Calculated properties

SevenNet-0+D3(BJ) (machine-learned potential) gives trigonal HfPtS4 (space group P-3m1, no. 164) (-2% biaxial strain in the (0001) plane) (remark: without LO-TO splitting) a highest phonon wavenumber at q = 0 (without LO–TO splitting) of 350 cm-1. HSEsol gives ZrIn3 (space group I4/mmm) (-1.2% biaxial strain in the (001) plane) (remark: without LO-TO splitting) a highest phonon wavenumber at q = 0 (without LO–TO splitting) of 205 cm-1. HSE06 gives rhombohedral MgCd2ZnTe4 (space group R3m, no. 160) (remark: without LO-TO splitting) a highest phonon wavenumber at q = 0 (without LO–TO splitting) of 268 cm-1. PET-OMat-S (machine-learned potential) predicts that Ta4CP2N (space group P-3m1) (remark: without LO-TO splitting) has a highest phonon wavenumber at q = 0 (without LO–TO splitting) of 618 cm-1. r2SCAN gives hexagonal V3Te4 (space group P63/m, no. 176) (remark: without LO-TO splitting) a highest phonon wavenumber at q = 0 (without LO–TO splitting) of 290 cm-1. HSE06 gives tetragonal MnAu2 (space group I4/mmm, no. 139) (on the lattice of TiAu2) (remark: without LO-TO splitting) a highest phonon wavenumber at q = 0 (without LO–TO splitting) of 178 cm-1. PBEsol predicts that CaB2SiO6 (space group R-3) (+2% biaxial strain in the (11-20) plane) (remark: without LO-TO splitting) has a highest phonon wavenumber at q = 0 (without LO–TO splitting) of 1237 cm-1. PBEsol gives Ca3PF3 (space group P21/m) (remark: without LO-TO splitting) a highest phonon wavenumber at q = 0 (without LO–TO splitting) of 479 cm-1. MACE-MPA-0 (machine-learned potential) gives tetragonal BaGaAlSe4 (space group P4/nbm, no. 125) (-1.5% biaxial strain in the (001) plane) (remark: without LO-TO splitting) a highest phonon wavenumber at q = 0 (without LO–TO splitting) of 369 cm-1. Experimentally, CdO (rocksalt, Fm-3m) has a highest zone-centre phonon of 262 cm⁻¹ (infrared measurements). PBEsol gives rhombohedral cadmium monoxide (space group R3m, no. 160) (remark: without LO-TO splitting) a highest phonon wavenumber at q = 0 (without LO–TO splitting) of 448 cm-1. PET-OMat-S (machine-learned potential) predicts that cubic Ba2CrSbO6 (space group Fm-3m, no. 225) (-0.75% biaxial strain in the (111) plane) (remark: without LO-TO splitting) has a highest phonon wavenumber at q = 0 (without LO–TO splitting) of 721 cm-1. PBEsol predicts that tetragonal PdAuZn (space group I4mm, no. 107) (+2.25% biaxial strain in the (001) plane) (remark: without LO-TO splitting) has a highest phonon wavenumber at q = 0 (without LO–TO splitting) of 197 cm-1. HSE12 gives elpasolite Cs2KCuF6 (-0.8% biaxial strain in the (111) plane) (remark: without LO-TO splitting) a highest phonon wavenumber at q = 0 (without LO–TO splitting) of 511 cm-1. r2SCAN predicts that orthorhombic BaSr2CaSe4 (space group Cmmm, no. 65) (+1.5% biaxial strain in the (010) plane, other dimensions held) (remark: without LO-TO splitting) has a highest phonon wavenumber at q = 0 (without LO–TO splitting) of 186 cm-1. rVV10 gives trigonal Zr3SSe3Te2 (space group P3m1, no. 156) (remark: without LO-TO splitting) a highest phonon wavenumber at q = 0 (without LO–TO splitting) of 282 cm-1. SevenNet-l3i5 (machine-learned potential) predicts that tetragonal YCuOSe (space group P4/nmm, no. 129) (remark: without LO-TO splitting) has a highest phonon wavenumber at q = 0 (without LO–TO splitting) of 502 cm-1. HSE06 predicts that monoclinic PdAu4Sn (space group C2/m, no. 12) (+2.25% biaxial strain in the (010) plane, other dimensions held) (remark: without LO-TO splitting) has a highest phonon wavenumber at q = 0 (without LO–TO splitting) of 125 cm-1. PBEsol gives tetragonal Zr2CB (space group P4mm, no. 99) (remark: without LO-TO splitting) a highest phonon wavenumber at q = 0 (without LO–TO splitting) of 573 cm-1. HSE06 predicts that rhombohedral Sc4PdNi2Cu (space group R-3m, no. 166) (remark: without LO-TO splitting) has a highest phonon wavenumber at q = 0 (without LO–TO splitting) of 259 cm-1. LDA gives tetragonal titanium(IV) selenide (space group P42/mnm, no. 136) (remark: without LO-TO splitting) a highest phonon wavenumber at q = 0 (without LO–TO splitting) of 328 cm-1. LDA gives orthorhombic Zn2CdSe2Te (space group Cmc21, no. 36) (remark: without LO-TO splitting) a highest phonon wavenumber at q = 0 (without LO–TO splitting) of 228 cm-1. GFN1-xTB (tight binding) predicts that tetragonal V4TiC4 (space group I4/m, no. 87) (remark: without LO-TO splitting) has a highest phonon wavenumber at q = 0 (without LO–TO splitting) of 542 cm-1. r2SCAN gives hexagonal BeZn2OTe2 (space group P63mc, no. 186) (remark: without LO-TO splitting) a highest phonon wavenumber at q = 0 (without LO–TO splitting) of 940 cm-1. r2SCAN+D3(BJ) predicts that monoclinic Hf2ZrS2Se4 (space group C2/m, no. 12) (-2% biaxial strain in the (001) plane) (remark: without LO-TO splitting) has a highest phonon wavenumber at q = 0 (without LO–TO splitting) of 316 cm-1.